First-principles data

stishovite (SiO2) [P42/mnm], (001) surface, 4.0 Å film / r2SCAN / E_vac − E_VBM: 7.25 eV; vs lab value: SiO2 (amorphous): ionisation energy 9.4 eV
TaS2 [R-3m, rhombohedral] / PBE / mean density of states in a window of roughly ±0.2 eV centred on EF: 0.473 states/eV per atom
AuSbTe2 [R3m, rhombohedral] / PET-OMAD-S (machine-learned potential) / stiffness matrix element C44: 27.74 GPa / Hill-averaged Poisson ratio: 0.373 / aggregate compressional wave velocity VP: 3.134 km s⁻¹ / polycrystalline transverse sound velocity: 1.409 km s⁻¹ / elastic-constant Debye temperature TD: 159.0 K
HfZr2TiO8 [I-4, tetragonal], neutral Zr vacancy (VZr) (4-fold site), 24-atom host supercell / PBEsol (remark: doubtful: the moment doesn't fit the electron count, so bands are partly filled on this k-mesh) / total spin moment per cell: 1.002 μB / maximum site-projected spin moment: 0.433 μB
Hf3SSe3Te2 [Cm, monoclinic], 2D slab, 1L nanosheet / PBE+D3(BJ) / cleavage energy: 0.43 J m-2
In3As2Sb [I-4m2, tetragonal], (1 0 0) surface, 6.6 Å thin film / SCAN / electron affinity: 4.42 eV
WO3 [P4/nmm, tetragonal] / PET-OMat-S (machine-learned potential) / average volume per atom: 14.3 Å³/atom; vs lab value: volume 13.83 Å³/atom (diffraction)
RbKS3 [Cmc2_1, orthorhombic], (1 0 0) surface, 11.0 Å thin film / PBEsol / E_vac − E_VBM: 4.66 eV
antifluorite K2S, (1 1 1) surface, 8.5 Å thin film / LDA / calculated direct band gap: 2.104 eV
ordered MoS1.75Se0.25 [Cm, monoclinic] / PBE+D2 (remark: doubtful: it includes the strain energy of another functional's geometry) / formation energy from the elements: -0.88 eV atom⁻¹
HgZnSSe [P3m1, trigonal] / PBEsol / cell length a: 4.045 Å / c: 13.48 Å / crystallographic density Dx: 6.556 g/cm³ / ⟨dNN⟩: 2.446 Å / shortest interatomic contact: 2.314 Å
ordered InBr0.5I0.5 [Amm2, orthorhombic] / WC / calculated electronic band gap: 0.67 eV